Computed values

* InGa6As5Sb2 [Imm2]: TASK calculated direct band gap 0.569 eV
* Hg6SSe2Te3 [P3m1]: DFT (PBEsol) (remark: without LO-TO splitting) maximum zone-center phonon frequency (no LO-TO splitting) 235 1/cm
* Rb2AuBr [Cmcm]: WC lowest optical phonon frequency at Γ (imaginary shown as negative) 21.26 1/cm
* YN2 [C2/c]: GAM D(E) averaged from about 0.2 eV below to about 0.2 eV above EF 0.545 states/eV per atom
* Ga3 In2 Sb5 [Imm2, #44]: LAK (remark: doubtful: it includes the strain energy of another functional's geometry) E_form -0.28 eV atom⁻¹
* Cu2 Pd1 [C2/m, #12]: r2SCAN meta-GGA lattice parameter a 8.026 Å, unit-cell edge length b 3.788 Å, unit-cell edge length c 5.194 Å, calculated density 10.18 g/cm3, avg. NN distance rNN 2.560 Å, β angle of the conventional unit cell 105.2 °
* Se6 Sn1 W2 [C2/m, #12]: optB88-vdW calculated band-gap energy 0.00 eV
* Ag1 Co2 Zr2 [Immm, #71]: HSE06 hybrid DFT (remark: doubtful: it relaxed to a cell whose proportions differ from the given one's by over 8%) atomic volume 17.6 Å3/atom
* Au2 Br3 Cs6 I1 [C2, #5]: r2SCAN meta-GGA E_form -1.47 eV atom⁻¹
* Al1 In1 Pd2 [Fm-3m, #225]: r2SCAN meta-GGA lattice parameter a 6.336 Å, calculated density 9.260 g/cm3, avg. NN distance rNN 2.744 Å
* As1 Ir1 La1 [I4_1md, #109], biaxially strained by +1% in the (100) plane: revTPSS D(E) averaged from about 0.2 eV below to about 0.2 eV above EF 0.570 states/eV per atom
* C2 Hf1 Nb1 Ta1 [Imm2, #44]: HSE06 hybrid DFT D(E) averaged from about 0.2 eV below to about 0.2 eV above EF 0.232 states/eV per atom, G_Hill 150.3 GPa, Young's modulus (Voigt–Reuss–Hill average) 369.6 GPa, isotropic Poisson ratio (VRH) 0.229, isotropic aggregate VP 6.088 km s⁻¹, shear sound speed (polycrystalline) 3.609 km s⁻¹
* P1 Ru1 Se1 [P2_1/c, #14]: DFT-LDA (remark: doubtful: it includes the strain energy of another functional's geometry) E_form -0.55 eV atom⁻¹
* Nb5 Zn1 [P-62m, #189]: DFT (PBEsol) lowest optical phonon frequency at Γ (imaginary shown as negative) -73.76 1/cm
* Ta1 W2 [Fd-3m, #227], constrained to the TaV2 lattice: SOGGA D(E) averaged from about 0.2 eV below to about 0.2 eV above EF 0.897 states/eV per atom
* α-elemental tin: PET-OMat-S (machine-learned potential) atomic volume 36.8 Å3/atom [experiment: volume = 34.19 Å³/atom (diffraction)]
* Ca1 Ga2 Li2 Sc1 [P-3m1, #164], biaxially strained by +1.5% in the (0001) plane: HSE06 hybrid DFT atomic volume 21.5 Å3/atom
* C2 Mo1 N2 Ti3 [Cmmm, #65]: GFN1-xTB (tight binding) incompressibility 227 GPa
* Cd1 Cs1 Na1 Se2 [I-4m2, #119], constrained to the CsNaCdS2 lattice: DFT (PBEsol) calculated band-gap energy 1.34 eV
* Cl6 Cs2 Ir1 Na1 [Fm-3m, #225], +1.6% strain along [110], no Poisson relaxation: HSE06 hybrid DFT calculated direct band gap 3.062 eV
* Mo1 N3 Sc1 [Ama2, #40]: PET-MAD-S 1.6 (machine-learned potential) G_Hill 59.99 GPa, Young's modulus (Voigt–Reuss–Hill average) 157.6 GPa, isotropic Poisson ratio (VRH) 0.313, isotropic aggregate VP 6.918 km s⁻¹, shear sound speed (polycrystalline) 3.608 km s⁻¹, θD from the mean sound velocity 508.8 K
* Ti3Cu2 [I4/mmm], at 2 GPa: r2SCAN meta-GGA lowest optical phonon frequency at Γ (imaginary shown as negative) 154.9 1/cm
* Hg1 Se2 Zn1 [I-42d, #122]: r2SCAN+SOC hole effective mass (harmonic mean over directions) 0.117 m_e
* Ag2 La3 Li1 O6 [C2/m, #12]: r2SCAN meta-GGA lowest optical phonon frequency at Γ (imaginary shown as negative) 45.39 1/cm, average electronic part of the relative permittivity 4.040, n∞ (orientational average) 2.010
* Ti3AlCN [P-3m1]: DFT (PBEsol) intrinsic resistivity at 300 K 38.9 micro-ohm cm [experiment: Ti3AlCN (alloy, P63/mmc): resistivity = 40 μΩ cm (300 K)]
* Ti4Cr [I4/m], -3% biaxial strain in the (001) plane: CHGNet 0.3.0 (machine-learned potential) atomic volume 15.7 Å3/atom
* Pt2 Si2 Ti1 Zr1 [P-4m2, #115]: r2SCAN+D3(BJ) ε(0) 20.3
* MgZn2O3 [P3m1], +1% biaxial strain in the (0001) plane: r2SCANh calculated direct band gap 2.630 eV [experiment: MgZn2O3 (alloy, P63mc): band gap = 3.99 eV (film, optical transmission)]
* MgPtIn [I4mm]: DFT-LDA D(E) averaged from about 0.2 eV below to about 0.2 eV above EF 0.292 states/eV per atom, average vF 8.932 10⁵ m/s
* Cu2Ga2SeTe3 [C2]: PET-OMat-S (machine-learned potential) atomic volume 26.7 Å3/atom
* Mg1 S3 Y2 [P-3m1, #164]: SevenNet-l3i5 (machine-learned potential) atomic volume 20.6 Å3/atom
* Ca1 Cl2 I2 Rb2 [I4/mmm, #139]: HSE06 hybrid DFT calculated direct band gap 5.185 eV